First-principles data

r2SCAN meta-GGA run on LaGe5 in Immm finished: bulk resistivity at room temperature = 37 μΩ·cm
r2SCAN meta-GGA run on Ho2Pd2Pb in P4/mbm finished: bulk resistivity at room temperature = 27 μΩ·cm
PBEsol with spin–orbit coupling run on Sn4As3 in R-3m finished: bulk resistivity at room temperature = 18 μΩ·cm [lab value: resistivity = 34 μΩ cm (single crystal, in the basal plane, 300 K, four-probe)]
r2SCAN meta-GGA run on IrGe in Pnma finished: bulk resistivity at room temperature = 34 μΩ·cm
PBEsol with spin–orbit coupling run on Sc2SiTe in R-3m finished: bulk resistivity at room temperature = 19 μΩ·cm
r2SCAN meta-GGA run on Mg2Ni3Ga in R-3m finished: bulk resistivity at room temperature = 11 μΩ·cm
PBEsol with spin–orbit coupling run on Pt2Te in P63/mmc finished: bulk resistivity at room temperature = 18 μΩ·cm
r2SCAN meta-GGA run on hcp Mg in P63/mmc finished: bulk resistivity at room temperature = 4 μΩ·cm [lab value: resistivity = 4.47 μΩ cm (273 K)]